DFT results

HSE06+D3(BJ) run on hexagonal ordered W₀.₅Mo₀.₅S₂ (P6̄m2, no. 187), -3% uniaxial strain along [11-20] finished: theoretical smallest valence-to-conduction band gap at the same k-point = 2.082 eV [experimental value: unstrained W0.5Mo0.5S2 (alloy, P63/mmc): smallest direct gap = 1.85 eV (photoluminescence)]
HSE03 run on tetragonal Rb₂SF₄Cl₂ (I4/mmm, no. 139), on the lattice of Cs2SF4Cl2 finished: theoretical smallest valence-to-conduction band gap at the same k-point = 2.974 eV
DSH run on rhombohedral Al₆WO₁₂ (R3̄, no. 148), at 2 GPa finished: theoretical smallest valence-to-conduction band gap at the same k-point = 5.921 eV
DD-RSH-CAM run on tetragonal ordered Mg₀.₅Cd₀.₂₅Zn₀.₂₅Te (I4̄, no. 82) finished: theoretical smallest valence-to-conduction band gap at the same k-point = 2.849 eV
CAM-B3LYP run on SrBi2O4 (R-3m), +4.5% uniaxial strain along [11-20], other dimensions held finished: theoretical smallest valence-to-conduction band gap at the same k-point = 6.304 eV
GFN1-xTB (tight binding) run on hexagonal WSSe (P6̄m2, no. 187), +1.2% shear strain between [1-100] and [0001] (remark: doubtful: it relaxed to a cell whose proportions differ from the given one's by over 8%) finished: theoretical smallest valence-to-conduction band gap at the same k-point = 1.255 eV [experimental value: WSSe (alloy, P63/mmc): optical gap = 1.77 eV (1 layer, micro-photoluminescence peak)]
HISS+SOC run on monoclinic Pb₂S₃ (C2/m, no. 12) (remark: doubtful: the gap is so narrow that the bands may be crossed or inverted) finished: theoretical smallest valence-to-conduction band gap at the same k-point = 0.061 eV
optB88-vdW run on tetragonal ordered Mg₀.₇₅Zn₀.₂₅O (P4/nmm, no. 129), -2.25% biaxial strain in the (001) plane finished: theoretical smallest valence-to-conduction band gap at the same k-point = 3.817 eV
DFT-r2SCAN run on cubic Cs₂NaAlCl₆ (Fm3̄m, no. 225) finished: theoretical smallest valence-to-conduction band gap at the same k-point = 4.904 eV
DFT-HSE06 run on cubic NbCoPb (F4̄3m, no. 216), on the lattice of NbIrPb (remark: doubtful: the gap is so narrow that the bands may be crossed or inverted) finished: theoretical smallest valence-to-conduction band gap at the same k-point = 1.054 eV
DFT-HSE06 run on orthorhombic PbClI (Pnma, no. 62) finished: theoretical smallest valence-to-conduction band gap at the same k-point = 3.618 eV
DFT-HSE06 run on tetragonal Ga₃B₄P₇ (I4̄m2, no. 119), -2% biaxial strain in the (100) plane finished: theoretical smallest valence-to-conduction band gap at the same k-point = 0.693 eV, energy relative to the unstrained structure = 12.07 meV per atom, average of the two in-plane principal stresses (tension taken as positive) = -6.594 GPa
DD-r2SCANH run on rocksalt zinc(II) oxide finished: theoretical smallest valence-to-conduction band gap at the same k-point = 4.455 eV [experimental value: ZnO (wurtzite, P63mc): band gap = 3.37 eV (bulk)]
DFT-PBEsol run on wurtzite gallium(III) phosphide (P6₃mc, no. 186), -2.25% biaxial strain in the (11-20) plane finished: theoretical smallest valence-to-conduction band gap at the same k-point = 1.051 eV [experimental value: GaP (wurtzite, P63mc): band gap = 2.13 eV (nanostructure, 4 K)]
r2SCAN50 run on Mg4Ta2O9 (P63/m) finished: theoretical smallest valence-to-conduction band gap at the same k-point = 9.411 eV
PBEsol+D3(BJ) run on monoclinic La₄N₂S₃ (C2/c, no. 15) finished: theoretical smallest valence-to-conduction band gap at the same k-point = 1.754 eV
HSEsol run on monoclinic K₂ScSbTe₃S (Pm, no. 6), +1.2% uniaxial strain along [001] finished: theoretical smallest valence-to-conduction band gap at the same k-point = 1.957 eV
DFT-HSE06 run on CN (Pnnm), +1% uniaxial strain along [010] finished: theoretical smallest valence-to-conduction band gap at the same k-point = 6.096 eV, energy relative to the unstrained structure = 0.945 meV per atom, σ_uniaxial (tensile > 0) = 4.966 GPa
r2SCANh run on tetragonal Mg₂CdO₃ (P4₂/mmc, no. 131) finished: theoretical smallest valence-to-conduction band gap at the same k-point = 2.587 eV
DFT-HSE06 run on K4ZnSb2 (R-3m) finished: theoretical smallest valence-to-conduction band gap at the same k-point = 1.492 eV, G_Hill = 5.74 GPa, E_Hill = 15.03 GPa, elastic modulus C11 = 24.33 GPa, elastic modulus C12 = 7.21 GPa, elastic modulus C13 = 5.48 GPa
DFT-PBEsol run on rhombohedral PbSnS₂ (R3m, no. 160) finished: theoretical smallest valence-to-conduction band gap at the same k-point = 0.791 eV
rVV10 run on monoclinic As2Se3 (P21/c) finished: theoretical smallest valence-to-conduction band gap at the same k-point = 1.226 eV [experimental value: As2Se3 (phase not stated): smallest direct gap = 2.0 eV (single crystal, 300 K, optical absorption)]
HISS+SOC run on orthorhombic ordered In₀.₅Al₀.₅As₀.₅Sb₀.₅ (Pmm2, no. 25), +2.4% uniaxial strain along [010] finished: theoretical smallest valence-to-conduction band gap at the same k-point = 1.019 eV, energy relative to the unstrained structure = 4.441 meV per atom, σ_uniaxial (tensile > 0) = 2.088 GPa
DFT-HSE06 run on trigonal Ca₃SeTe₂ (P3̄m1, no. 164) finished: theoretical smallest valence-to-conduction band gap at the same k-point = 3.355 eV